We ran DFT-r2SCAN on a (001) slab of Mg4Ag5In in P4/mmm, tetragonal (remark: on the In side of (001), nearest to In) and found that its E_a(H2(g) dissociative adsorption, r2SCAN) is 0.802 eV, its adsorption energy ΔE_ads of H2 dissociated into neighboring fragments, calculated with r2SCAN is 0.38 eV and its H2 dissociation TS energy (r2SCAN) is 0.80 eV.
We ran DFT-r2SCAN on Ti4NbC4 in I4/m, tetragonal and found that its magnetic moment is 0.00 μB per atom.
When a (211) slab of V5Ge3 in I4/mcm, tetragonal is calculated with r²SCAN+rVV10, the electron work function is 4.58 eV.
We ran DFT-r2SCAN on a (116) slab of HfCo2Al5 in I4/mmm, tetragonal and found that its surface energy σ is 1.95 J/m².
When GaNbO4 in C2/m, monoclinic is calculated with DD-r²SCANH with spin-orbit coupling, the computed band gap is 6.10 eV.
When Cu2MgO4 in I41/amd, tetragonal is calculated with DFT-HSE06, the computed band gap is 2.47 eV.
We ran r²SCAN+rVV10 on a (011) slab of Na2MgBr2Cl2 in Pbam, orthorhombic and found that its surface energy σ is 0.32 J/m².
We ran DFT-r2SCAN on the (02-21) surface of Ti3Bi2 in R-3m and found that its surface energy σ is 1.01 J/m².
When PbHo2Te4 in P2/m, monoclinic is calculated with DFT-r2SCAN, the average volume per atom is 35.6 Å^3/atom.
We ran r²SCAN+rVV10 on a (301) slab of K2Sn2S3 in I213, cubic (remark: may be polar) and found that its surface energy σ is 0.38 J/m².
When ordered Mg0.5Zn0.5S in P-4m2, tetragonal is calculated with the study of doping limits (r²SCAN, against HSE06's band edges), the n-type Fermi-level limit below E_C is 0.02 eV, the p-type dopability limit above the valence band edge is 0.19 eV and the lower of the two doping limits, each measured into the gap from its band edge is 0.02 eV.
When CsSn4O8 in I4/m, tetragonal is calculated with DFT-r2SCAN, the rigidity modulus is 43 GPa and the modulus of elasticity in tension is 116 GPa.
When a (10-10) slab of Tb3Au2In3 in P-62m, hexagonal is calculated with DFT-r2SCAN (remark: on (10−10), C next to Tb, H to In and Tb), the E_a(CH4(g) dissociative adsorption, r2SCAN) is 0.675 eV, the kinetic barrier to dissociation of surface-bound CH4 with the r2SCAN meta-GGA is 0.78 eV, the CH4 dissociation TS energy (r2SCAN) is 0.67 eV and the adsorption energy ΔE_ads of CH4 dissociated into neighboring fragments, calculated with r2SCAN is -0.43 eV.
We ran DFT-HSE06 on ordered LiTa0.25Nb0.75O3 in R3, rhombohedral and found that its ΔH_f is -2.69 eV atom⁻¹.
We ran r²SCAN+rVV10 on Bi14Te13Se8 in R-3 and found that its magnetic moment is 0.00 μB per atom.
When a (101) slab of GaAlTeO6 in P42nm, tetragonal (against: GaAs) is calculated with band alignment (HSE06, as a correction to r²SCAN+rVV10) (remark: about 0.9 eV more on a face of like energy), the HSE06 valence band offset (hole barrier) from GaAs at the most stable surface is 3.01 eV.
We ran DFT-r2SCAN on V4Mo3Al in Im-3m, cubic and found that its bulk modulus B_0 is 219 GPa.
We ran r²SCAN+rVV10 on CsLaCdSe3 in Cmcm, orthorhombic and found that its density is 5.15 g/cm³, its energy relative to competing phases is -7 meV per atom and its E_coh is 4.06 eV atom⁻¹.
We ran DFT-r2SCAN on Ti11RhB24 in R-3m, rhombohedral and found that its density is 4.80 g/cm³, its energy relative to competing phases is 57 meV per atom, its E_coh is 6.70 eV atom⁻¹ and its density of states at the Fermi level is 0.23 per eV per atom.
When a (010) slab of AlTaO4 in Cmmm, orthorhombic is calculated with DFT-r2SCAN, the surface energy σ is 0.60 J/m².
We ran r²SCAN, against HSE06's band edges on Ge on the As site in BeZnSi2As4 in I-4, tetragonal and found that its acceptor ionisation energy (E_A − E_V) is 0.24 eV and its distance of the deepest charge transition level from the closer band edge is 0.24 eV.
We ran r²SCAN+rVV10 on a (20-1) slab of K2Ni(NO3)4 in Cc, monoclinic (remark: from the mean of two faces 0.8 eV apart) and found that its semi-local DFT electron affinity (EA) is 3.92 eV and its VBM depth below vacuum (semi-local functional) is 7.06 eV.
When Na2HgSiTe4 in I-42m, tetragonal is calculated with r²SCAN+rVV10, the ΔH_f is -0.52 eV atom⁻¹.
When SrZnGe2 in Cmcm, orthorhombic is calculated with r²SCAN+rVV10, the energy relative to competing phases is 43 meV per atom and the E_coh is 3.39 eV atom⁻¹.
We ran r²SCANh on Sr16MnGe15O48 in Fm-3m, cubic (remark: the magnetic order is undecided) and found that its highest magnetic moment on any atom is 2.52 μ_B and its magnetisation μ_0M is 0.04 T.
We ran r²SCAN+U on Na3MoO4 in Pmn21, orthorhombic and found that its density is 3.07 g/cm³ and its energy relative to competing phases is 60 meV per atom.
When MnP-type CrP in Pnma (no spin) is calculated with DFT-r2SCAN, the average volume per atom is 12.0 Å^3/atom. Experimentally, CrP (Pnma) has a volume of 12.47 Å³/atom (diffraction).
We ran HSEsol on Pb7BeSn8Te16 in Cm, monoclinic and found that its magnetic moment is 0.00 μB per atom.
We ran r²SCAN+rVV10 on Ba3Au4Sb4 in Immm and found that its ΔH_f is -0.80 eV atom⁻¹.
We ran r²SCAN+rVV10 on Zr2RhCu in P21/m, monoclinic and found that its average volume per atom is 17.7 Å^3/atom.
We ran DFT-HSE06 on AgCuGeSe3 in Cc and found that its ΔH_f is -0.31 eV atom⁻¹.
When TiOF in P4/mmm, tetragonal is calculated with DFT-r2SCAN, the density is 4.29 g/cm³, the energy relative to competing phases is 0 meV per atom, the E_coh is 6.18 eV atom⁻¹ and the density of states at the Fermi level is 0.38 per eV per atom. Experiment gives TiOF (rutile, P42/mnm) a density of 4.22 g/cm³ (X-ray density, X-ray cell).